Within PBE0, ZnHfF6 (Fm-3m) is found to have a computed band gap of 9.4 eV. Sn2GeTe3 (Cmc21) was studied in DFT-HSE06, where its computed least direct gap equals 1.01 eV. RbBePO4 (Pna21) was studied in DFT-r2SCAN, where its formation energy equals -2.7 eV per atom. Mg2As2Te2Se3 (P-3m1) (temperature: 600, bands: hse06, carriers: electrons, doping: 19) was studied in strained cells' levels (r²SCAN, without spin-orbit coupling), where its electrons' deformation potential equals 3.7 eV. As measured, CuO (C2/c) has a volume of 10.13 Å³/atom (diffraction). Within r²SCAN+U, CuO (P42/mmc) is found to have a volume of 11 Å³ per atom. Within r²SCAN+rVV10, RbPrCdSe3(041) surface (Cmcm) is found to have a surface energy of 0.5 J/m². SrSnV2MoO11 (Cc) was studied in DFT-r2SCAN, where its formation energy equals -2.4 eV per atom. Within Boltzmann equation in r²SCAN+rVV10, with Se's mass set to 32.1, HgCdSe2 (P-4m2) (temperature: 300, mass of: Se, mass: 32.1) is found to have a mean lattice thermal conductivity at 300 K by the Boltzmann equation in r2SCAN, with one element's mass changed of 0.76 W/(m K), a lattice thermal conductivity in its best direction at 300 K by the Boltzmann equation in r2SCAN, with one element's mass changed of 0.87 W/(m K), a lattice thermal conductivity in its worst direction at 300 K by the Boltzmann equation in r2SCAN, with one element's mass changed of 0.54 W/(m K), a ratio of the best direction's lattice thermal conductivity to the worst's at 300 K by the Boltzmann equation in r2SCAN, with one element's mass changed of 1.61, a mean lattice thermal conductivity with one isotope of each element at 300 K by the Boltzmann equation in r2SCAN, with one element's mass changed of 0.76 W/(m K) and a mean width of the phonons, as a share of their frequency, at 300 K by the Boltzmann equation in r2SCAN, with one element's mass changed of 7.03 %. Within DFT-r2SCAN, BaSrF (P4/nmm) (remark: the magnetic order is undecided) is found to have a net magnetic moment of 0.0 μB per atom. ordered OsGe0.5Si0.5 (P21) was studied in DFT-r2SCAN, where its net magnetic moment equals 0.0 μB per atom. Within DFT-HSE06, Rb2Mo3O10 (C2/c) is found to have a computed least direct gap of 4.97 eV and a computed band gap with spin-orbit coupling of 4.90 eV. ordered TaW0.5Mo1.5N (P4mm) was studied in DFT-r2SCAN, where its volume equals 13 Å³ per atom. Within Meep, on r²SCAN, In5ON4 (P-3m1) is found to have a wire-grid extinction ratio at 193 nm of 30.1 dB and a wire-grid transmittance at 193 nm of 29 %. When Fe3Al2Si3 (P-1) is measured, the band gap is 0.18 eV (polycrystal, Arrhenius plot of resistivity). Fe3Al2Si3 (P-4n2) was studied in DFT-HSE06, where its computed least direct gap equals 1.07 eV. Within r²SCAN+rVV10, MoCoGa (F-43m) is found to have a bulk modulus of 207 GPa. Within DFT-r2SCAN, ZrMnFe4 (F-43m) is found to have a density of 7.42 g/cm³, an energy above competing phases of 4 meV/atom, a cohesive energy of 4.71 eV/atom and a states at Fermi level of 0.87 per eV per atom. Within r²SCAN, for the best-conducting or the mean polarisation, La4Ti2W7O27 (Cmmm) (wavelength: 633, thickness: 10) is found to have an energy of the lowest plasmon for the best-conducting or the mean polarisation of 2.17 eV. Fe3CoSi4(2-1-11) surface (P3) was studied in DFT-PBEsol, where its surface energy equals 2.7 J/m². Within r²SCAN+rVV10, GeBr4 (P21/c) is found to have a shear modulus of 5 GPa and a Young's modulus of 13 GPa. Al4Si (I4/m) was studied in DFT-r2SCAN, where its phonon-limited resistivity at 300 K along the best direction in r2SCAN, with any correction for spin-orbit coupling equals 4.99 μΩ cm. W3Mn (Fm-3m) was studied in DFT-r2SCAN, where its density equals 16.66 g/cm³, its energy above competing phases equals 166 meV/atom, its cohesive energy equals 6.62 eV/atom and its states at Fermi level equals 0.62 per eV per atom. Within DFT-r2SCAN, LaPtAl3 (I4mm) is found to have a volume of 20 Å³ per atom. Within r²SCAN+rVV10, SrThP2 (I41/amd) is found to have a bulk modulus of 75 GPa. SnSi4 (Cmcm) was studied in DFT-r2SCAN, where its shear modulus equals 50 GPa and its Young's modulus equals 124 GPa.